Relaxed structures from a DFT study of Fe on Bi's site in Bi2Se3 (R-3m)

They can include metastable forms and reference structures, such as a clean host or a free molecule. Learned potentials proposed many of the starting structures, and made any amorphous part.

A periodic cell (Bi37FeSe57, charge +1, atomic moments summing to 3.7 μB), relaxed in r2SCAN+rVV10:
95
Lattice="-4.1447 9.5717 -9.76 -14.5063 3.5894 0 -4.1447 11.9646 9.76" pbc="T T T"
Bi -8.299 11.945 -7.838
Bi -16.589 11.963 -7.843
Bi -12.445 11.966 -7.839
Se -4.143 7.175 -6.298
Se -14.506 10.767 -6.298
Se -10.365 10.763 -6.296
Se -6.216 10.76 -6.299
Se -16.574 14.357 -6.298
Se -12.396 14.373 -6.323
Se -8.283 14.356 -6.325
Se -10.368 5.984 -3.468
Se -6.22 5.983 -3.476
Se -16.571 9.571 -3.481
Se -12.422 9.572 -3.459
Se -8.278 9.568 -3.453
Se -4.138 9.57 -3.474
Se -14.48 13.155 -3.45
Se -6.212 13.151 -3.455
Se -16.576 16.741 -3.459
Se -12.463 16.721 -3.468
Se -8.316 16.742 -3.461
Se -10.303 13.131 -3.423
Bi -12.434 4.787 -1.922
Bi -8.299 4.79 -1.922
Bi -4.139 4.813 -1.914
Bi -6.194 8.343 -1.934
Bi -14.487 8.363 -1.929
Bi -10.35 8.367 -1.913
Bi -16.576 11.931 -1.944
Bi -12.434 11.937 -1.888
Bi -8.29 11.958 -1.924
Bi -18.647 15.56 -1.933
Bi -14.492 15.556 -1.928
Bi -10.334 15.559 -1.865
Bi -6.215 15.567 -1.909
Bi -16.588 19.158 -1.909
Bi -12.44 19.155 -1.902
Bi -8.29 19.152 -1.926
Se -0.007 0.003 -0.001
Se -10.361 3.592 -0.004
Se -6.21 3.619 0.005
Se -2.076 3.604 -0.002
Se -12.432 7.176 -0.005
Se -8.28 7.184 -0.005
Se -4.138 7.211 -0.024
Se -14.493 10.76 -0.017
Se -10.33 10.755 0.022
Se -12.453 14.343 0.024
Se -8.303 14.346 0.014
Se -18.668 17.945 -0.007
Se -14.523 17.95 0.002
Se -10.374 17.933 0.004
Se -20.738 21.529 -0.002
Se -16.588 21.535 -0.002
Se -12.445 21.524 -0.006
Se -5.941 10.598 0.211
Se -16.833 14.212 0.178
Fe -4.148 9.709 1.735
Bi -16.636 9.581 1.846
Bi -14.513 5.988 1.924
Bi -10.357 5.98 1.925
Bi -6.179 5.994 1.857
Bi -12.453 9.561 1.935
Bi -8.264 9.58 1.915
Bi -10.387 13.149 1.949
Bi -6.201 13.13 1.945
Bi -14.556 13.174 1.899
Bi -16.619 16.735 1.938
Bi -8.302 16.737 1.931
Bi -12.447 16.752 1.936
Bi -18.664 20.337 1.919
Bi -14.527 20.332 1.924
Bi -10.368 20.331 1.923
Se -16.957 12.17 3.125
Se -5.848 8.588 3.166
Se -18.655 15.342 3.29
Se -14.544 8.401 3.441
Se -10.34 8.377 3.463
Se -12.492 11.959 3.469
Se -8.29 11.957 3.47
Se -14.528 15.547 3.46
Se -6.217 15.533 3.465
Se -10.374 15.551 3.479
Se -16.595 19.128 3.47
Se -12.442 19.146 3.469
Se -14.531 10.778 6.295
Se -10.372 10.773 6.305
Se -6.231 10.763 6.285
Se -16.597 14.354 6.29
Se -12.441 14.364 6.294
Se -8.301 14.354 6.293
Se -18.66 17.934 6.285
Bi -14.509 13.171 7.839
Bi -10.358 13.168 7.829
Bi -6.225 13.158 7.819

A periodic cell (Bi37FeSe57, charge -1, atomic moments summing to 3.7 μB), relaxed in r2SCAN+rVV10:
95
Lattice="-4.1447 9.5717 -9.76 -14.5063 3.5894 0 -4.1447 11.9646 9.76" pbc="T T T"
Bi -16.58 11.967 -7.824
Bi -12.427 11.987 -7.818
Bi -8.289 11.981 -7.827
Se -4.143 7.175 -6.273
Se -14.503 10.776 -6.27
Se -10.359 10.771 -6.274
Se -6.219 10.776 -6.273
Se -16.577 14.367 -6.27
Se -12.411 14.388 -6.269
Se -8.284 14.385 -6.267
Se -10.354 5.985 -3.483
Se -6.202 5.985 -3.471
Se -16.578 9.576 -3.475
Se -12.426 9.573 -3.485
Se -8.278 9.58 -3.475
Se -4.135 9.577 -3.487
Se -10.321 13.144 -3.458
Se -14.499 13.17 -3.472
Se -6.211 13.16 -3.475
Se -16.572 16.748 -3.474
Se -12.456 16.735 -3.461
Se -8.292 16.76 -3.489
Bi -12.43 4.786 -1.931
Bi -8.278 4.792 -1.921
Bi -4.135 4.832 -1.886
Bi -14.497 8.37 -1.931
Bi -10.349 8.383 -1.924
Bi -6.194 8.388 -1.909
Bi -8.248 11.948 -1.889
Bi -16.569 11.97 -1.917
Bi -12.41 11.961 -1.911
Bi -14.522 15.541 -1.902
Bi -10.355 15.543 -1.91
Bi -18.646 15.554 -1.916
Bi -6.225 15.565 -1.93
Bi -12.438 19.138 -1.927
Bi -8.296 19.15 -1.938
Bi -16.576 19.154 -1.93
Se -14.506 3.597 0.008
Se -10.357 3.591 0.005
Se -6.213 3.595 0.001
Se -2.066 3.586 -0.005
Se -12.429 7.18 0
Se -8.287 7.181 -0.005
Se -14.492 10.759 -0.009
Se -10.354 10.77 -0.002
Se -12.425 14.356 0.001
Se -8.293 14.36 0
Se -10.358 17.947 0.012
Se -18.65 17.957 -0.007
Se -14.509 17.952 0.001
Se -20.726 21.54 0.006
Se -16.575 21.545 0.006
Se -12.435 21.541 0.013
Se -4.135 7.332 0.071
Se -6.095 10.705 0.06
Se -16.7 14.284 0.07
Fe -4.14 9.574 1.796
Bi -14.511 6.007 1.939
Bi -10.346 5.992 1.948
Bi -6.17 6.061 1.934
Bi -16.6 9.646 1.942
Bi -8.202 9.57 1.938
Bi -14.587 13.144 1.939
Bi -10.368 13.144 1.94
Bi -6.171 13.096 1.94
Bi -16.633 16.681 1.933
Bi -12.452 16.736 1.928
Bi -8.278 16.727 1.937
Bi -18.654 20.327 1.945
Bi -14.526 20.322 1.937
Bi -10.364 20.336 1.931
Bi -12.421 9.573 1.952
Se -5.999 8.502 3.298
Se -16.774 12.077 3.292
Se -18.655 15.309 3.278
Se -14.505 8.402 3.494
Se -10.327 8.38 3.491
Se -12.453 11.963 3.491
Se -8.273 11.957 3.494
Se -14.526 15.54 3.488
Se -10.367 15.547 3.487
Se -6.201 15.534 3.493
Se -16.595 19.119 3.49
Se -12.437 19.137 3.487
Se -14.514 10.778 6.27
Se -10.355 10.778 6.277
Se -6.219 10.768 6.274
Se -16.579 14.358 6.267
Se -12.431 14.359 6.28
Se -8.286 14.406 6.306
Se -18.645 17.931 6.267
Bi -14.51 13.167 7.83
Bi -10.355 13.18 7.849
Bi -6.215 13.174 7.841

A periodic cell (Bi37FeSe57, charge +1, atomic moments summing to 3.8 μB), relaxed in r2SCAN+rVV10:
95
Lattice="-4.1447 9.5717 -9.76 -14.5063 3.5894 0 -4.1447 11.9646 9.76" pbc="T T T"
Se -4.152 9.572 -9.754
Bi -16.581 11.973 -7.829
Bi -12.426 11.985 -7.821
Bi -8.29 11.975 -7.835
Se -4.145 7.18 -6.269
Se -14.501 10.777 -6.271
Se -10.358 10.773 -6.273
Se -6.218 10.777 -6.273
Se -16.573 14.367 -6.271
Se -12.399 14.388 -6.277
Se -8.28 14.377 -6.289
Se -10.372 5.974 -3.493
Se -6.217 5.988 -3.496
Se -16.577 9.577 -3.495
Se -12.429 9.563 -3.494
Se -8.28 9.573 -3.487
Se -4.138 9.571 -3.507
Se -10.299 13.127 -3.459
Se -6.211 13.148 -3.481
Se -14.494 13.159 -3.489
Se -16.586 16.74 -3.484
Se -12.474 16.711 -3.46
Se -8.314 16.747 -3.491
Bi -12.448 4.775 -1.933
Bi -8.3 4.783 -1.935
Bi -4.145 4.818 -1.909
Bi -14.503 8.358 -1.939
Bi -10.367 8.366 -1.932
Bi -6.205 8.36 -1.946
Bi -12.425 11.941 -1.912
Bi -8.277 11.947 -1.922
Bi -16.577 11.951 -1.946
Bi -18.648 15.544 -1.933
Bi -14.514 15.539 -1.936
Bi -10.354 15.54 -1.891
Bi -6.231 15.562 -1.936
Bi -12.456 19.145 -1.92
Bi -8.301 19.141 -1.938
Bi -16.594 19.155 -1.934
Se -10.36 3.588 -0.005
Se -6.213 3.59 -0.011
Se -2.076 3.584 -0.013
Se -12.432 7.175 -0.009
Se -8.282 7.178 -0.012
Se -4.137 7.215 -0.009
Se -14.491 10.76 -0.02
Se -10.355 10.765 -0.003
Se -12.443 14.348 0.002
Se -8.297 14.349 0.012
Se -18.664 17.948 -0.011
Se -14.528 17.943 -0.001
Se -10.376 17.935 0.005
Se -20.736 21.532 0.002
Se -16.589 21.539 -0.001
Se -12.445 21.528 -0.003
Se -16.78 14.24 0.144
Se -6.008 10.647 0.151
Fe -4.151 9.731 1.834
Bi -14.506 6.002 1.935
Bi -10.344 5.993 1.949
Bi -6.171 6.035 1.888
Bi -16.617 9.618 1.893
Bi -8.22 9.578 1.923
Bi -10.387 13.146 1.945
Bi -6.213 13.125 1.926
Bi -14.585 13.163 1.922
Bi -16.596 16.716 1.913
Bi -12.447 16.741 1.938
Bi -8.286 16.74 1.945
Bi -18.652 20.343 1.937
Bi -14.521 20.336 1.932
Bi -10.363 20.347 1.938
Bi -12.425 9.571 1.956
Se -5.956 8.521 3.24
Se -16.851 12.111 3.235
Se -18.655 15.34 3.308
Se -14.525 8.404 3.479
Se -10.328 8.378 3.495
Se -12.473 11.96 3.492
Se -8.286 11.955 3.49
Se -14.535 15.542 3.487
Se -10.377 15.547 3.495
Se -6.214 15.532 3.488
Se -16.593 19.119 3.481
Se -12.444 19.141 3.488
Se -6.235 10.743 6.262
Se -14.533 10.773 6.257
Se -10.371 10.762 6.263
Se -16.596 14.346 6.26
Se -12.447 14.355 6.262
Se -8.296 14.353 6.268
Se -18.658 17.925 6.255
Bi -14.522 13.162 7.825
Bi -10.365 13.167 7.815
Bi -6.232 13.152 7.808

A periodic cell (Bi37FeSe57, atomic moments summing to 4.5 μB), relaxed in r2SCAN+rVV10:
95
Lattice="-4.1447 9.5717 -9.76 -14.5063 3.5894 0 -4.1447 11.9646 9.76" pbc="T T T"
Bi -16.581 11.966 -7.821
Bi -12.436 11.983 -7.815
Bi -8.296 11.967 -7.82
Se -4.145 7.175 -6.27
Se -14.509 10.77 -6.268
Se -10.367 10.766 -6.268
Se -6.22 10.769 -6.269
Se -16.578 14.364 -6.267
Se -12.413 14.388 -6.266
Se -8.286 14.375 -6.273
Se -10.36 5.983 -3.487
Se -6.208 5.99 -3.474
Se -16.583 9.576 -3.48
Se -12.428 9.569 -3.489
Se -8.278 9.574 -3.477
Se -4.139 9.574 -3.495
Se -10.321 13.142 -3.458
Se -14.501 13.165 -3.478
Se -6.215 13.157 -3.48
Se -16.575 16.749 -3.483
Se -12.459 16.733 -3.462
Se -8.306 16.756 -3.492
Bi -12.433 4.786 -1.932
Bi -8.29 4.792 -1.922
Bi -4.143 4.814 -1.907
Bi -14.497 8.37 -1.934
Bi -10.357 8.374 -1.925
Bi -6.206 8.387 -1.925
Bi -8.258 11.95 -1.9
Bi -16.573 11.968 -1.931
Bi -12.419 11.955 -1.918
Bi -14.521 15.55 -1.921
Bi -10.354 15.549 -1.914
Bi -18.652 15.557 -1.931
Bi -6.224 15.567 -1.933
Bi -8.296 19.149 -1.936
Bi -16.585 19.16 -1.936
Bi -12.442 19.151 -1.922
Se -0.007 0.008 0.005
Se -10.361 3.593 0.005
Se -6.216 3.605 0.01
Se -2.073 3.602 0.009
Se -12.434 7.18 0
Se -8.288 7.184 -0.003
Se -14.498 10.758 -0.011
Se -10.352 10.767 0.006
Se -12.444 14.35 0.008
Se -8.29 14.349 0.008
Se -14.524 17.946 -0.001
Se -10.367 17.943 0.008
Se -18.656 17.956 -0.014
Se -20.733 21.539 0
Se -16.581 21.546 0.001
Se -12.445 21.537 0.012
Se -4.141 7.389 0.115
Se -6.084 10.695 0.075
Se -16.736 14.265 0.094
Fe -4.112 9.547 1.795
Bi -14.512 5.996 1.943
Bi -10.352 5.994 1.948
Bi -6.183 6.038 1.926
Bi -16.61 9.613 1.915
Bi -12.431 9.573 1.949
Bi -8.231 9.578 1.92
Bi -6.197 13.102 1.909
Bi -14.562 13.165 1.91
Bi -10.378 13.153 1.946
Bi -16.612 16.693 1.908
Bi -12.444 16.747 1.934
Bi -8.284 16.735 1.94
Bi -18.66 20.325 1.941
Bi -14.53 20.325 1.942
Bi -10.367 20.334 1.936
Se -18.654 15.251 3.232
Se -5.969 8.524 3.252
Se -16.823 12.106 3.254
Se -14.524 8.403 3.487
Se -10.332 8.385 3.49
Se -12.469 11.969 3.487
Se -8.28 11.965 3.485
Se -14.528 15.544 3.477
Se -6.208 15.523 3.483
Se -10.371 15.555 3.492
Se -16.604 19.108 3.485
Se -12.443 19.14 3.492
Se -14.526 10.782 6.262
Se -10.36 10.787 6.277
Se -6.228 10.775 6.273
Se -16.591 14.358 6.265
Se -12.437 14.364 6.278
Se -8.291 14.418 6.308
Se -18.655 17.927 6.267
Bi -14.516 13.172 7.827
Bi -6.213 13.167 7.842
Bi -10.371 13.179 7.851

A periodic cell (Bi37FeSe57, charge -1, atomic moments summing to 3.7 μB), relaxed in r2SCAN+rVV10 with forces of up to 0.12 eV/Å left:
95
Lattice="-4.1447 9.5717 -9.76 -14.5063 3.5894 0 -4.1447 11.9646 9.76" pbc="T T T"
Bi -16.584 11.971 -7.839
Bi -12.432 11.984 -7.838
Bi -8.288 11.977 -7.844
Se -4.141 7.177 -6.298
Se -14.5 10.777 -6.295
Se -10.354 10.779 -6.301
Se -6.215 10.774 -6.298
Se -16.575 14.369 -6.296
Se -12.4 14.381 -6.308
Se -8.284 14.38 -6.294
Se -10.353 5.995 -3.459
Se -6.203 5.992 -3.454
Se -16.569 9.58 -3.46
Se -12.422 9.581 -3.459
Se -4.131 9.582 -3.46
Se -12.449 16.73 -3.472
Se -8.283 16.76 -3.464
Se -8.273 9.589 -3.447
Se -10.296 13.137 -3.428
Se -14.494 13.169 -3.44
Se -6.214 13.161 -3.447
Se -16.569 16.747 -3.444
Bi -12.425 4.794 -1.919
Bi -8.271 4.8 -1.914
Bi -4.128 4.848 -1.877
Bi -14.489 8.374 -1.921
Bi -10.34 8.391 -1.91
Bi -6.185 8.393 -1.896
Bi -16.564 11.967 -1.912
Bi -12.399 11.967 -1.896
Bi -8.24 11.953 -1.866
Bi -14.519 15.544 -1.879
Bi -10.347 15.55 -1.903
Bi -18.641 15.559 -1.9
Bi -6.214 15.566 -1.908
Bi -12.428 19.131 -1.922
Bi -16.57 19.155 -1.914
Bi -8.289 19.157 -1.924
Se -14.503 3.598 0.005
Se -10.356 3.596 0
Se -6.208 3.603 0
Se -2.065 3.587 -0.01
Se -12.427 7.18 0
Se -8.277 7.185 -0.003
Se -4.136 7.262 0.025
Se -14.489 10.761 -0.006
Se -10.348 10.769 0.006
Se -12.414 14.357 0.01
Se -8.292 14.365 0.006
Se -10.357 17.947 0.008
Se -18.65 17.955 0.001
Se -14.508 17.959 0.008
Se -20.726 21.543 0.005
Se -16.576 21.542 0.004
Se -12.433 21.536 0.004
Se -6.056 10.679 0.093
Se -16.695 14.285 0.077
Fe -4.164 9.618 1.834
Bi -14.514 6.005 1.922
Bi -10.35 5.992 1.932
Bi -6.173 6.056 1.918
Bi -16.609 9.646 1.924
Bi -12.423 9.567 1.941
Bi -8.215 9.573 1.931
Bi -14.583 13.146 1.932
Bi -10.368 13.142 1.936
Bi -6.174 13.103 1.939
Bi -16.637 16.69 1.933
Bi -12.455 16.737 1.921
Bi -8.285 16.728 1.928
Bi -18.657 20.332 1.931
Bi -14.528 20.33 1.924
Bi -10.367 20.336 1.915
Se -16.801 12.09 3.245
Se -6.001 8.499 3.288
Se -18.655 15.333 3.289
Se -14.511 8.404 3.462
Se -10.328 8.377 3.466
Se -12.448 11.958 3.47
Se -8.266 11.955 3.477
Se -14.524 15.541 3.467
Se -10.367 15.546 3.468
Se -6.202 15.533 3.471
Se -16.59 19.126 3.467
Se -12.437 19.141 3.462
Se -14.513 10.779 6.301
Se -10.356 10.772 6.303
Se -6.218 10.771 6.29
Se -16.578 14.365 6.295
Se -12.43 14.366 6.301
Se -8.287 14.391 6.316
Se -18.645 17.941 6.291
Bi -14.501 13.173 7.844
Bi -10.341 13.181 7.846
Bi -6.218 13.18 7.843

A periodic cell (Bi19FeSe30, charge +2, net moment 3 μB), relaxed in HSE06:
50
Lattice="-10.3616 3.5894 0 -4.1447 -4.7858 -9.76 -6.217 -5.9823 9.76" pbc="T T T"
Se -4.158 -4.783 -9.749
Bi -12.425 -2.411 -7.806
Bi -8.292 -2.407 -7.814
Se -14.533 -3.597 -6.299
Se -10.355 -3.616 -6.293
Se -6.237 -3.618 -6.301
Se -12.41 0.029 -6.298
Se -14.507 -1.192 -3.466
Se -16.587 -4.796 -3.449
Se -12.451 -4.789 -3.446
Se -8.286 -4.796 -3.443
Se -10.312 -1.228 -3.418
Se -6.195 -1.197 -3.447
Bi -18.668 -5.956 -1.889
Bi -14.519 -5.968 -1.919
Bi -10.369 -5.993 -1.907
Bi -6.222 -5.977 -1.935
Bi -12.438 -2.396 -1.919
Bi -8.275 -2.39 -1.914
Bi -4.139 -2.385 -1.931
Bi -10.352 1.22 -1.901
Se -16.591 -7.179 0.009
Se -12.44 -7.186 0.001
Se -8.304 -7.182 -0.005
Se -10.359 -3.585 -0.011
Se -8.282 0.01 0.004
Se -4.159 0.007 0.01
Se -6.046 -3.697 0.117
Se -14.495 -3.39 0.123
Se -12.621 -0.112 0.131
Fe -14.505 -1.197 1.666
Bi -8.236 -4.789 1.939
Bi -16.554 -4.728 1.924
Bi -12.463 -4.726 1.931
Bi -6.197 -1.273 1.934
Bi -2.107 -1.277 1.929
Bi -10.432 -1.22 1.924
Bi -10.369 -8.368 1.974
Se -5.972 -5.836 3.22
Se -4.155 -2.685 3.234
Se -12.674 -2.255 3.239
Se -14.511 -5.951 3.456
Se -10.358 -5.942 3.471
Se -8.303 -2.403 3.458
Se -8.284 -7.186 6.314
Se -14.555 -3.61 6.341
Se -6.227 -3.6 6.315
Se -10.377 -3.529 6.335
Bi -12.453 -4.787 7.888
Bi -8.29 -4.76 7.871

A periodic cell (Bi19FeSe30, charge +1, net moment 4 μB), relaxed in HSE06:
50
Lattice="-10.3616 3.5894 0 -4.1447 -4.7858 -9.76 -6.217 -5.9823 9.76" pbc="T T T"
Bi -12.429 -2.381 -7.822
Bi -8.284 -2.416 -7.821
Se -14.514 -3.569 -6.304
Se -10.358 -3.595 -6.301
Se -6.217 -3.596 -6.296
Se -12.392 0.041 -6.315
Se -16.603 -4.793 -3.447
Se -12.449 -4.796 -3.441
Se -8.284 -4.791 -3.42
Se -14.482 -1.221 -3.447
Se -10.294 -1.243 -3.397
Se -6.221 -1.207 -3.423
Bi -18.69 -5.957 -1.886
Bi -14.53 -5.963 -1.899
Bi -10.368 -5.991 -1.898
Bi -6.215 -6.023 -1.927
Bi -12.458 -2.448 -1.905
Bi -8.312 -2.397 -1.904
Bi -4.145 -2.399 -1.925
Bi -10.327 1.228 -1.879
Se -12.442 -7.152 0.017
Se -8.289 -7.192 -0.004
Se -16.585 -7.147 0.019
Se -14.485 -3.562 -0.006
Se -10.329 -3.601 0.03
Se -8.337 -0.01 0.046
Se -4.171 -0.007 -0.002
Se -0.015 0.002 -0.002
Se -5.957 -3.745 0.201
Se -12.682 -0.148 0.199
Fe -14.508 -1.046 1.72
Bi -16.526 -4.781 1.869
Bi -12.474 -4.786 1.866
Bi -8.262 -4.76 1.926
Bi -10.399 -1.175 1.918
Bi -2.089 -1.217 1.948
Bi -10.346 -8.358 1.957
Bi -6.2 -1.225 1.958
Se -5.837 -5.763 3.144
Se -12.815 -2.186 3.145
Se -4.141 -2.577 3.293
Se -14.495 -5.976 3.432
Se -10.347 -5.951 3.446
Se -8.315 -2.389 3.459
Se -8.283 -7.193 6.333
Se -14.578 -3.634 6.345
Se -10.423 -3.612 6.311
Se -6.255 -3.598 6.327
Bi -8.322 -4.783 7.846
Bi -12.428 -4.804 7.874

A periodic cell (Bi19FeSe30, net moment 5 μB), relaxed in HSE06 with forces of up to 0.16 eV/Å left:
50
Lattice="-10.3616 3.5894 0 -4.1447 -4.7858 -9.76 -6.217 -5.9823 9.76" pbc="T T T"
Se -4.166 -4.781 -9.748
Bi -12.415 -2.386 -7.817
Bi -8.287 -2.41 -7.826
Se -14.515 -3.585 -6.318
Se -10.348 -3.605 -6.316
Se -6.237 -3.612 -6.312
Se -12.415 0.031 -6.307
Se -16.594 -4.797 -3.426
Se -12.463 -4.792 -3.422
Se -8.29 -4.797 -3.421
Se -14.513 -1.212 -3.446
Se -10.345 -1.22 -3.401
Se -6.219 -1.193 -3.423
Bi -18.673 -5.974 -1.89
Bi -14.526 -5.971 -1.892
Bi -10.372 -5.986 -1.894
Bi -6.224 -5.983 -1.907
Bi -12.443 -2.394 -1.899
Bi -8.274 -2.403 -1.879
Bi -4.154 -2.392 -1.921
Bi -10.375 1.198 -1.892
Se -16.596 -7.171 0.011
Se -12.437 -7.17 0.01
Se -8.303 -7.193 0.003
Se -10.348 -3.586 0.003
Se -8.296 -0.008 0.018
Se -4.157 0.003 -0.003
Se -6.101 -3.648 0.06
Se -14.504 -3.393 0.119
Se -12.608 -0.098 0.11
Fe -14.454 -1.223 1.752
Bi -12.446 -4.757 1.916
Bi -8.236 -4.778 1.905
Bi -16.536 -4.732 1.922
Bi -6.198 -1.267 1.898
Bi -2.091 -1.261 1.907
Bi -10.405 -1.2 1.908
Bi -10.363 -8.372 1.953
Se -5.953 -5.827 3.209
Se -4.145 -2.691 3.202
Se -12.665 -2.26 3.23
Se -14.491 -5.96 3.447
Se -10.342 -5.946 3.445
Se -8.299 -2.396 3.429
Se -8.28 -7.179 6.327
Se -14.57 -3.628 6.349
Se -6.234 -3.591 6.331
Se -10.394 -3.535 6.346
Bi -12.457 -4.779 7.886
Bi -8.294 -4.771 7.866

A periodic cell (Bi19FeSe30, charge -1, net moment 4 μB), relaxed in HSE06:
50
Lattice="-10.3616 3.5894 0 -4.1447 -4.7858 -9.76 -6.217 -5.9823 9.76" pbc="T T T"
Bi -12.427 -2.397 -7.834
Bi -8.29 -2.395 -7.834
Se -14.522 -3.596 -6.325
Se -10.349 -3.591 -6.318
Se -6.237 -3.593 -6.316
Se -12.421 0.03 -6.323
Se -16.585 -4.795 -3.424
Se -12.459 -4.8 -3.422
Se -8.296 -4.789 -3.422
Se -14.51 -1.209 -3.439
Se -10.336 -1.222 -3.397
Se -6.225 -1.206 -3.425
Bi -18.681 -5.983 -1.893
Bi -14.529 -5.957 -1.88
Bi -10.373 -5.982 -1.898
Bi -6.216 -5.985 -1.897
Bi -12.442 -2.402 -1.879
Bi -8.272 -2.397 -1.876
Bi -4.151 -2.391 -1.915
Bi -10.375 1.188 -1.873
Se -10.365 -10.759 -0.004
Se -16.596 -7.189 -0.003
Se -12.436 -7.19 -0.006
Se -8.301 -7.19 -0.003
Se -10.358 -3.587 -0.01
Se -14.501 -3.478 0.044
Se -8.303 0.006 -0.003
Se -4.152 0.008 -0.004
Se -6.092 -3.649 0.066
Se -12.561 -0.073 0.074
Fe -14.495 -1.189 1.768
Bi -10.369 -8.362 1.942
Bi -8.208 -4.789 1.922
Bi -16.538 -4.715 1.927
Bi -12.438 -4.723 1.92
Bi -6.185 -1.267 1.919
Bi -2.121 -1.263 1.921
Bi -10.429 -1.226 1.915
Se -6.015 -5.873 3.258
Se -4.147 -2.583 3.255
Se -12.615 -2.295 3.257
Se -10.336 -5.95 3.441
Se -14.492 -5.948 3.443
Se -8.285 -2.406 3.442
Se -8.286 -7.193 6.331
Se -14.557 -3.615 6.345
Se -10.391 -3.558 6.339
Se -6.232 -3.59 6.323
Bi -12.462 -4.774 7.879
Bi -8.309 -4.769 7.853

A periodic cell (Bi19FeSe30, charge +3), relaxed in HSE06:
50
Lattice="-10.3616 3.5894 0 -4.1447 -4.7858 -9.76 -6.217 -5.9823 9.76" pbc="T T T"
Bi -8.274 -2.469 -7.81
Bi -12.359 -2.314 -7.759
Se -10.335 -3.633 -6.295
Se -6.203 -3.615 -6.289
Se -14.477 -3.499 -6.264
Se -12.365 0.092 -6.286
Se -16.608 -4.773 -3.465
Se -8.304 -4.773 -3.461
Se -14.453 -1.204 -3.466
Se -12.483 -4.794 -3.43
Se -10.254 -1.235 -3.421
Se -6.132 -1.207 -3.408
Bi -12.507 -2.412 -1.953
Bi -8.286 -2.421 -1.967
Bi -10.36 -6.014 -1.914
Bi -6.237 -6.012 -1.941
Bi -18.687 -5.946 -1.89
Bi -14.546 -5.938 -1.935
Bi -4.122 -2.413 -1.889
Bi -10.38 1.204 -1.908
Se -10.384 -10.732 -0.02
Se -8.285 -7.169 -0.018
Se -16.598 -7.135 0.047
Se -12.441 -7.127 0.023
Se -4.149 0.002 -0.016
Se -10.227 -3.628 0.136
Se -14.488 -3.301 0.059
Se -5.934 -3.788 0.235
Se -8.431 -0.035 0.161
Se -12.633 -0.204 0.267
Fe -14.488 -1.005 1.475
Bi -12.592 -4.852 1.846
Bi -16.512 -4.828 1.835
Bi -8.483 -4.712 1.896
Bi -6.16 -1.259 1.903
Bi -2.035 -1.216 1.9
Bi -10.358 -8.367 1.953
Bi -10.217 -1.021 1.953
Se -4.113 -2.766 3.045
Se -13.422 -2.283 3.248
Se -15.717 -2.21 3.185
Se -14.529 -6.023 3.434
Se -10.449 -5.911 3.433
Se -8.256 -2.363 3.447
Se -8.291 -7.176 6.324
Se -6.242 -3.591 6.313
Se -10.463 -3.543 6.325
Se -14.591 -3.663 6.396
Bi -12.376 -4.774 7.86
Bi -8.268 -4.787 7.867

A periodic cell (Bi19FeSe30, charge +3, net moment 4 μB), relaxed in HSE06:
50
Lattice="-10.3616 3.5894 0 -4.1447 -4.7858 -9.76 -6.217 -5.9823 9.76" pbc="T T T"
Bi -8.274 -2.488 -7.798
Bi -12.376 -2.347 -7.752
Se -10.341 -3.599 -6.264
Se -6.19 -3.596 -6.275
Se -14.471 -3.519 -6.257
Se -12.379 0.068 -6.294
Se -16.608 -4.784 -3.466
Se -12.473 -4.801 -3.456
Se -8.3 -4.773 -3.46
Se -14.468 -1.201 -3.474
Se -10.288 -1.232 -3.414
Se -6.188 -1.197 -3.438
Bi -12.522 -2.427 -1.977
Bi -8.293 -2.423 -1.961
Bi -10.363 -6.004 -1.929
Bi -6.235 -6.024 -1.941
Bi -18.689 -5.948 -1.888
Bi -14.543 -5.931 -1.936
Bi -4.128 -2.393 -1.914
Bi -10.36 1.198 -1.904
Se -10.377 -10.732 -0.028
Se -8.289 -7.165 -0.024
Se -12.438 -7.119 0.035
Se -14.495 -3.441 -0.004
Se -4.141 -0.013 -0.013
Se -16.587 -7.121 0.06
Se -10.243 -3.633 0.132
Se -6.024 -3.698 0.154
Se -12.589 -0.128 0.163
Se -8.429 -0.037 0.156
Fe -14.501 -0.927 1.487
Bi -16.534 -4.89 1.809
Bi -12.571 -4.905 1.83
Bi -10.354 -8.381 1.94
Bi -8.485 -4.7 1.887
Bi -6.137 -1.223 1.944
Bi -2.042 -1.189 1.936
Bi -10.203 -1.042 1.942
Se -4.098 -2.561 3.23
Se -13.418 -2.299 3.334
Se -15.698 -2.235 3.287
Se -14.534 -6.048 3.425
Se -10.439 -5.936 3.425
Se -8.268 -2.36 3.457
Se -8.252 -7.172 6.308
Se -10.455 -3.573 6.313
Se -6.239 -3.594 6.308
Se -14.553 -3.664 6.392
Bi -12.362 -4.814 7.826
Bi -8.262 -4.824 7.848

A periodic cell (Bi19FeSe30, charge +3, net moment 2 μB), relaxed in HSE06:
50
Lattice="-10.3616 3.5894 0 -4.1447 -4.7858 -9.76 -6.217 -5.9823 9.76" pbc="T T T"
Se -4.19 -4.793 -9.722
Bi -12.411 -2.414 -7.782
Bi -8.281 -2.428 -7.788
Se -14.528 -3.594 -6.305
Se -10.344 -3.633 -6.276
Se -6.211 -3.627 -6.287
Se -12.41 0.033 -6.27
Se -6.2 -1.173 -3.459
Se -16.602 -4.802 -3.446
Se -12.443 -4.806 -3.439
Se -8.266 -4.806 -3.445
Se -14.477 -1.189 -3.449
Se -10.302 -1.231 -3.436
Bi -14.52 -5.988 -1.921
Bi -10.368 -5.999 -1.878
Bi -6.226 -5.985 -1.939
Bi -18.658 -5.948 -1.88
Bi -12.423 -2.415 -1.926
Bi -8.291 -2.386 -1.949
Bi -4.141 -2.371 -1.918
Bi -10.35 1.247 -1.915
Se -8.285 -7.189 0.007
Se -12.435 -7.15 0.022
Se -10.34 -3.593 0.01
Se -8.296 -0.003 0.02
Se -4.182 0.005 0.013
Se -16.57 -7.133 0.057
Se -6.014 -3.735 0.146
Se -12.645 -0.128 0.12
Se -14.474 -3.374 0.166
Fe -14.511 -1.206 1.547
Bi -16.562 -4.783 1.927
Bi -12.456 -4.755 1.945
Bi -8.268 -4.746 1.927
Bi -6.248 -1.257 1.919
Bi -2.065 -1.252 1.906
Bi -10.425 -1.192 1.9
Bi -10.357 -8.351 1.997
Se -5.881 -5.746 3.13
Se -4.177 -2.831 3.124
Se -12.783 -2.179 3.151
Se -14.504 -5.958 3.478
Se -10.342 -5.936 3.511
Se -8.336 -2.392 3.462
Se -8.296 -7.172 6.321
Se -14.565 -3.618 6.336
Se -10.404 -3.529 6.343
Se -6.234 -3.61 6.35
Bi -12.456 -4.8 7.894
Bi -8.297 -4.761 7.901
